Calculated properties

compound	space group	system	functional	volume [Å³ per atom]	observed
NiBi2	C2/m	[001] axis strained uniaxially by +1.6%	PET-OMat-S (machine-learned potential)	24.4	-
ScZr4Mg	Cmmm	-	HSE	23.7	-
ordered ZnSe0.5Te0.5	P3m1	external pressure of 0.5 GPa	r²SCAN	25.4	-
TaNb3CN3	P3m1	-	SevenNet-0 (machine-learned potential)	13.7	-
FrFeF6	R-3	-	SCAN+rVV10	16.2	-
CsRbCaCl4	I4mm	under biaxial strain of -1.2% in the (001) plane	DFT-LDA	30.6	-
CuAgGaAlO4	I-4	-	HSE12	12.3	-
GaAl5Sb3As3	P3m1	-	mBEEF	26.1	-
Li2KI3	P-4m2	external pressure of 4 GPa	PET-OMAD-S (machine-learned potential)	28.1	-
CaZnP	C2/m	[010] axis strained uniaxially by +3%	HSE	21.7	-
CuZn2AlS4	I-42m	-	PET-OMAD-S (machine-learned potential)	18.6	-
B20 PtAl	P213	under biaxial strain of -0.8% in the (111) plane	CHGNet 0.3.0 (machine-learned potential)	14.9	-
AuAg3	I4/mmm	-	AM05	16.7	-
CaZrNb2B8	Immm	-	GGA-PBEsol	9.8	-
Nb2Zr2C3	R3m	-	GGA-PBEsol	13.3	-
hafnon (hafnium silicate)	-	-	vdW-DF3-opt2	10.8	volume 10.73 Å³/atom (diffraction)